formula; symmetry; system; observed; functional; remark; result
cubic MgRhPdGa; F-43m; neutral V_{Pd}, 32-site supercell, all Δμ = 0 relative to the elemental phases; -; DFT-LDA; doubtful: it includes the strain energy of another functional's geometry; defect formation energy 1.58 eV
orthorhombic VSnS4; Imma; -; -; r2SCAN meta-GGA; -; average volume per atom 21.3 Å³/atom
trigonal YNb3Fe8; P3m1; neutral V_{Fe} (next to 6 Fe, 3 Nb and 3 Y), simulation box of 36 atoms; -; r2SCAN+rVV10; -; "DOS within ~0.4 eV of EF 0.850 states/eV per atom; spin polarization ratio near the Fermi energy 10.17 %; cell spin magnetic moment 45.81 μ_B; highest spin magnetic moment among all atomic sites 2.661 μ_B"
Sc4Ag2InAl; R-3m; neutral Sc vacancy (next to 4 Ag, 1 Al, 3 In and 6 Sc), 32-atom cell, from the pure elements; -; r2SCAN meta-GGA; -; defect formation energy 1.94 eV
tetragonal Ta4W5; I4/mmm; -; -; r2SCAN meta-GGA; -; average volume per atom 16.7 Å³/atom
monoclinic CdHg6SeTeS5; Cm; -; -; HSE06 hybrid DFT; -; ΔHf -0.32 eV atom⁻¹
hexagonal Sc4InBiN2; P-6m2; (11-20) face, 4.9 Å thick film; -; r2SCAN meta-GGA; -; "average nearest-neighbour interatomic distance 2.337 Å; distance between the top and bottom atomic planes of the slab 4.372 Å; separation of the closest pair of atoms 2.034 Å"
tetragonal CaLa4Te5; I4/mmm; neutral La_{Ca}, 50-site supercell, all Δμ = 0 relative to the elemental phases; -; HSE06 hybrid DFT; doubtful: it includes the strain energy of another functional's geometry; defect formation energy -0.01 eV
Zr15C10N2O3; Cm; close pair; -; r2SCAN+SOC; -; DOS within ~0.4 eV of EF 0.280 states/eV per atom
tetragonal ScHf4Zn5; P4/mmm; (110) face, 9.2 Å thick film; -; HSE06 hybrid DFT; -; DOS within ~0.2 eV of EF 0.564 states/eV per atom
BaFe2P2O8; R-3; Sb substituting for P, 1 in 8; undoped BaFe2P2O8 (R-3): optical gap = 1.5 eV (optical spectroscopy); r2SCAN+rVV10; -; "theoretical largest eigenvalue gap in the neighborhood of the Fermi level 0.950 eV; theoretical HOMO-LUMO gap 0.315 eV"
orthorhombic Mg2Cd5HgS8; Fmm2; -; -; LAK; -; theoretical bandgap 2.03 eV
Hf4Bi3Sb5; Fmm2; -; -; HSE06 hybrid DFT; doubtful; DOS within ~0.4 eV of EF 0.299 states/eV per atom
tetragonal Ag2CuSbSe4; I-42m; (100) face, 8.6 Å thick film; -; HISS; -; theoretical bandgap 0.00 eV
CsCaSbBr6; P312; (11-20) surface, 11.0 Å film; -; MACE-MPA-0 (machine-learned potential); -; E_surf 0.14 J/m²
rhombohedral Sr2LaRh; R3m; (11-20) face, 10.4 Å thick film; -; DFT-LDA; doubtful: it includes the strain energy of another functional's geometry; E_surf 0.60 J/m²
orthorhombic Nb3N; Pnma; (100) face, 11.0 Å thick film; -; r2SCAN meta-GGA; -; theoretical bandgap 0.00 eV
orthorhombic HfNb2Sb; Cmcm; (001) face, 7.1 Å thick film; -; HISS; -; vacuum work function 3.93 eV
tetragonal CuBO2; I-42d; (110) face, 12.2 Å thick film; -; HISS; -; theoretical direct gap Eg,dir 4.068 eV
tetragonal BaAl2S4; P4/nbm; neutral V_{Al} (site 1 of 2), 28-site supercell, all Δμ = 0 relative to the elemental phases; -; SevenNet-0 (machine-learned potential); -; defect formation energy 4.92 eV
ZrSiO4; I41/amd; -; band gap = 7.1 eV (estimate from synchrotron-excited luminescence spectra); mBEEF; -; "theoretical largest eigenvalue gap in the neighborhood of the Fermi level 5.266 eV; theoretical HOMO-LUMO gap 5.266 eV"
monoclinic HfTa2Nb2C5; C2/m; -; -; DFT (PBEsol); -; DOS within ~0.4 eV of EF 0.313 states/eV per atom
monoclinic Tl2HfCl4IBr; Cm; -; -; vdW-DF-C09; -; ΔHf -1.70 eV atom⁻¹
hexagonal Sc3Pd2NiSn3; P-62m; neutral Sc_{i}, 27-site supercell, all Δμ = 0 relative to the elemental phases; -; PET-OMat-S (machine-learned potential); -; defect formation energy 3.20 eV